{"compound": "Al2 B5 N6 P1", "space_group": "R3m", "system": "ε_biax = +3% in the (0001) plane, all other strains zero", "method": "r²SCAN", "remark": "without LO-TO splitting", "maximum zone-center phonon frequency (no LO-TO splitting) [cm⁻¹]": 1179}
{"compound": "Nb3Au", "space_group": "Pm-3n", "method": "WC", "remark": "without LO-TO splitting", "maximum zone-center phonon frequency (no LO-TO splitting) [cm⁻¹]": 248}
{"compound": "Se1 Zr2", "space_group": "P63/mmc", "method": "LDA", "remark": "without LO-TO splitting", "maximum zone-center phonon frequency (no LO-TO splitting) [cm⁻¹]": 254}
{"compound": "famatinite (Cu3SbS4)", "system": "(100) in-plane biaxial strain of +2.4%", "method": "PET-MAD-S 1.6 (machine-learned potential)", "remark": "without LO-TO splitting", "maximum zone-center phonon frequency (no LO-TO splitting) [cm⁻¹]": 309, "measured": "Cu3SbS4 (I-42m): highest zone-centre phonon 340 cm⁻¹ (nanostructure, micro-Raman)"}
{"compound": "Ba2V3O9", "space_group": "P21", "system": "+0.5% biaxial strain in the (001) plane", "method": "GGA-PBEsol", "remark": "without LO-TO splitting", "maximum zone-center phonon frequency (no LO-TO splitting) [cm⁻¹]": 911}
{"compound": "Be1 Ge1 Sb2", "space_group": "I-42d", "method": "PET-OMAD-S (machine-learned potential)", "remark": "without LO-TO splitting", "maximum zone-center phonon frequency (no LO-TO splitting) [cm⁻¹]": 504}
{"compound": "Br6 In2 Na1 Y1", "space_group": "R3", "system": "[0001], [11-20] shear strain component = +3.6%", "method": "r²SCAN", "remark": "without LO-TO splitting", "maximum zone-center phonon frequency (no LO-TO splitting) [cm⁻¹]": 193}
{"compound": "Al1 Ga2 Y6 Zn3", "space_group": "Immm", "system": "+3.6% uniaxial strain parallel to [001]", "method": "r²SCAN", "remark": "without LO-TO splitting", "maximum zone-center phonon frequency (no LO-TO splitting) [cm⁻¹]": 263}
{"compound": "magnesium tetraphosphide", "space_group": "P21/c", "method": "GGA-PBEsol", "remark": "without LO-TO splitting", "maximum zone-center phonon frequency (no LO-TO splitting) [cm⁻¹]": 479}
{"compound": "ordered PbGe0.5Si4.5", "space_group": "P3m1", "method": "GGA-PBEsol", "remark": "without LO-TO splitting", "maximum zone-center phonon frequency (no LO-TO splitting) [cm⁻¹]": 462}
{"compound": "PbBrI", "space_group": "R-3m", "system": "at 3 GPa", "method": "LDA", "remark": "without LO-TO splitting", "maximum zone-center phonon frequency (no LO-TO splitting) [cm⁻¹]": 157}
{"compound": "barium disilicide", "space_group": "P6/mmm", "system": "(11-20) in-plane biaxial strain of -1%", "method": "r²SCAN", "remark": "without LO-TO splitting", "maximum zone-center phonon frequency (no LO-TO splitting) [cm⁻¹]": 424, "measured": "BaSi2 (orthorhombic, Pnma): highest zone-centre phonon 486 cm⁻¹ (film, Raman microscopy)"}